r2SCAN+rVV10 predicts that tetragonal SrAgSF [No. 129] has a V/N of 18.5 Å3/atom.
DFT-r2SCAN predicts that CsKO2 [Imm2] has a V/N of 23.1 Å3/atom.
r2SCAN+rVV10 predicts that AgHg4O4Cl [C2/c] has a V/N of 17.3 Å3/atom.
DFT-PBE predicts that U2N2Se [P-3m1] has a V/N of 17.5 Å3/atom.
r2SCAN+U predicts that rhombohedral CrMoO₃ [No. 161] has a V/N of 10.8 Å3/atom.
DFT-PBE predicts that cubic bismuth arsenide [No. 225] has a V/N of 27.4 Å3/atom.
DFT-HSE06 predicts that monoclinic NaMgAlO₃ [No. 12] has a V/N of 9.3 Å3/atom.
r2SCAN+rVV10 predicts that trigonal La₃Au₃As₄ [No. 164] has a V/N of 26.1 Å3/atom.
DFT-PBE gives orthorhombic potassium hafnium fluoride [No. 63] a V/N of 15.2 Å3/atom.
DFT-r2SCAN predicts that trigonal TaNi₃Ga₂ [No. 164] has a V/N of 12.7 Å3/atom.
DFT-HSE06 predicts that CsI [Fm-3m] has a V/N of 60.2 Å3/atom. Experimentally, CsI (Pm-3m) has a volume of 47.62 Å³/atom (diffraction).
r2SCAN+U gives monoclinic MnVO₄ [No. 14] a V/N of 9.6 Å3/atom.
r2SCAN+rVV10 gives hexagonal SrHgCdF₆ [No. 190] a V/N of 12.7 Å3/atom.
vdW-DF-cx predicts that monoclinic dibismuth tetroxide [No. 15] has a V/N of 14.2 Å3/atom. Measurements on it find a volume of 13.98 Å³/atom (diffraction).
DFT-r2SCAN gives Y3Ni2Ge3Si [Fdd2] a V/N of 19.0 Å3/atom.
HSEsol gives tetragonal Sr₂SbCl [No. 141] a V/N of 33.7 Å3/atom.